First-principles data

We ran r²SCAN on a neutral H monovacancy (V_H) (site 2 of 2) in NaRbH2O2 (Pm, #6) (48-atom supercell, elemental reference states) (remark: doubtful: it includes the strain energy of another functional's geometry) and found that its formation enthalpy is 2.66 eV.

When zinc-blende cadmium(II) selenide is calculated with r²SCAN, the mean atomic volume is 28.9 A^3/atom. As measured, CdSe (P63mc) has a volume of 28.05 Å³/atom (diffraction).

When the (11-20) surface of CoCuGa3 (P3m1) (8.2 Å film) is calculated with GGA-PBEsol, the electronic DOS in a window of about ±0.2 eV centered on the Fermi energy is 0.480 states/eV per atom.

When MoAl7 (Pm-3, #200) is calculated with GGA-PBEsol, the length of lattice vector a is 5.019 angstrom.

We ran PBE+D3(BJ) on a sheet of cobalt monoselenide (P4/nmm, #129) (2 ML) and found that its cleavage energy is 0.71 J/m^2.

We ran GGA-PBE on the TiHf2C3 (001) surface (Immm, #71) (19.1 Å thick film) and found that its computed E_gap is 0.00 eV.

When TiGeSi (Fdd2) is calculated with r²SCAN, the electronic DOS in a window of about ±0.2 eV centered on the Fermi energy is 0.335 states/eV per atom.

We ran GGA-PBEsol on the (110) surface of CaB6 (Pm-3m) (8.8 Å film) (remark: doubtful: it includes the strain energy of another functional's geometry) and found that its surface energy σ is 3.10 J/m^2.

We ran PBE0 on wurtzite AlP (P63mc) and found that its computed E_gap is 3.43 eV. In experiments on AlP (cubic, F-43m), the band gap is 2.4 eV (298 K).

We ran GGA-PBEsol on Co4Fe (C2/m, #12) and found that its length of lattice vector a is 8.177 angstrom, its unit-cell edge length b is 2.473 angstrom, its c-axis length is 6.058 angstrom, its calculated density is 9.063 g/cc, its average distance from each atom to its closest neighbor is 2.442 angstrom and its lattice angle β of the conventional cell is 119.3 deg.

When a neutral S-on-Te antisite in a sheet of WSTe (36-atom cell) is calculated with r²SCAN, the computed largest spacing between adjacent energy levels near the Fermi level is 1.207 eV and the computed energy of the lowest unoccupied state relative to the highest occupied state is 1.207 eV.

When B2NP (R3m, #160) is calculated with r²SCAN, the computed minimum vertical band gap is 1.548 eV.

We ran DFT-LDA on Al3ScN4 (P-43m, #215) and found that its mean atomic volume is 11.1 A^3/atom.

When the (110) surface of SiO2 (C2221) (13.2 Å film) is calculated with GGA-PBEsol, the computed minimum vertical band gap is 1.791 eV. Experimentally, bulk SiO2 (P42/mnm) has an optical gap of 8.75 eV (single crystal, 290 K, optical absorption threshold).

When Si2CGe (P3m1, #156) is calculated with DFT-LDA, the electronic DOS in a window of about ±0.4 eV centered on the Fermi energy is 0.177 states/eV per atom.

We ran optB88-vdW on the (11-20) surface of In2Al5 (R-3m) (6.2 Å film) (remark: doubtful) and found that its electronic DOS in a window of about ±0.2 eV centered on the Fermi energy is 0.402 states/eV per atom.

We ran GGA-PBEsol on the (100) surface of Nb2C (Pnma) (10.9 Å film) and found that its average distance from each atom to its closest neighbor is 2.133 angstrom, its distance between the top and bottom atomic planes of the slab is 9.441 angstrom and its shortest nearest-neighbor distance is 2.077 angstrom.

We ran GGA-PBE on the antifluorite dipotassium sulfide (111) surface (4.3 Å thick film) and found that its ionization energy is 3.12 eV.

When the (010) surface of Sn2Si2Ge3C (Cm) (9.7 Å film) is calculated with r²SCAN (remark: doubtful: it includes the strain energy of another functional's geometry), the surface energy σ is 0.54 J/m^2.

When a sheet of HfSSe (P3m1, #156) (1L nanosheet) is calculated with rSCAN (remark: doubtful), the ionization energy is 6.06 eV.

When the SnSi (100) surface (Pmma, #51) (H-passivated thin film, t = 8.6 Å) is calculated with PW91, the computed E_gap is 0.00 eV.

We ran DFT-LDA on a sheet of Sn3SSe5 (Cm) (2 layers) (remark: doubtful) and found that its ionization energy is 6.17 eV.

When the alpha-nickel sulphide (11-20) surface (5.1 Å thick film) is calculated with GGA-PBEsol, the work function Φ is 5.18 eV.

When BiAuAg4 (C2, #5) is calculated with DFT-LDA, the electronic DOS in a window of about ±0.4 eV centered on the Fermi energy is 0.308 states/eV per atom and the E_mix (ref. Au5Bi and Ag5Bi, both R32) is -22.17 meV/atom.